{"formula": "O5 Rb2 Sn2", "sg": "P4/mmm, tetragonal", "xc": "SevenNet-l3i5 (machine-learned potential)", "enthalpy of formation [eV per atom]": -1.46}
{"formula": "Co2CrFe3O8", "sg": "R-3m", "case": "+0.75% biaxial strain in the (0001) plane", "xc": "rigid-ion Morse (force field)", "strain-induced change in total energy [meV per atom]": 1.172, "mean in-plane normal stress in the tension-positive convention [GPa]": 2.396}
{"formula": "Si4 Ta1 Zr1", "sg": "F222, orthorhombic", "xc": "PET-OMat-S (machine-learned potential)", "enthalpy of formation [eV per atom]": -0.49}
{"formula": "Mg2SnSiN4", "sg": "I-42m", "xc": "HSE06 hybrid DFT", "calculated band gap [eV]": 2.67}
{"formula": "S", "sg": "P3121, trigonal", "xc": "DFT-LDA", "remark": "doubtful: it relaxed to a cell whose proportions differ from the given one's by over 8%", "average volume per atom [A^3/atom]": 20.7, "experiment": "S (Fddd): volume = 25.78 Å³/atom (diffraction)"}
{"formula": "Cd2 Mn2 O7", "sg": "Fd-3m, cubic", "xc": "GGA-PBE", "electronic density of states near the Fermi level (within about 0.4 eV) [states/eV per atom]": 0.440, "DOS spin polarization near EF [%]": 95.63, "maximum local spin moment [μ_B]": 1.897}
{"formula": "delta-WN", "sg": "P-6m2", "case": "-1% biaxial strain in the (0001) plane", "xc": "DFT-LDA", "remark": "without LO-TO splitting", "top zone-centre optical mode [cm⁻¹]": 509}
{"formula": "quartz (SiO2)", "sg": "P3221, trigonal", "case": "biaxially strained by -2.4% in the (0001) plane", "xc": "GGA-PBEsol", "a [Å]": 4.839, "c-axis lattice parameter [Å]": 5.478, "mass per unit volume [g/cc]": 2.694, "mean nearest-neighbor separation [Å]": 1.620, "min. Si–1NN distance [Å]": 1.620, "distance from silicon to the furthest atom in its first coordination sphere [Å]": 1.625, "experiment": "unstrained SiO2 (α-quartz, P3221): a = 4.914, c = 5.405 Å; unstrained SiO2 (β-quartz (low-temperature, trigonal), P3121): density = 2.65 g/cm³ (298 K)"}
{"formula": "orthorhombic Ba2SiO4", "case": "biaxially strained by -1.5% in the (010) plane", "xc": "GGA-PBEsol", "conduction-band effective mass [m_e]": 0.56}
{"formula": "Cu1 Fe2 O6 Sr3", "sg": "P4/mmm, tetragonal", "case": "ε_[100] = +0.75%, uniaxial", "xc": "MACE-MPA-0 (machine-learned potential)", "average volume per atom [A^3/atom]": 14.3}
{"formula": "AgCrSe2", "sg": "R3m", "case": "+1% biaxial strain in the (0001) plane", "xc": "PBE0", "calculated band gap [eV]": 1.57, "experiment": "unstrained AgCrSe2 (ordered layered phase, R3m): band gap = 0.5 eV (single crystal, optical conductivity from reflectivity)"}
{"formula": "Mg2 O4 Si1", "sg": "Pbam, orthorhombic", "xc": "PBE+D4", "remark": "doubtful: it includes the strain energy of another functional's geometry", "structural energy difference relative to the Pnma form [meV per atom]": 142.6}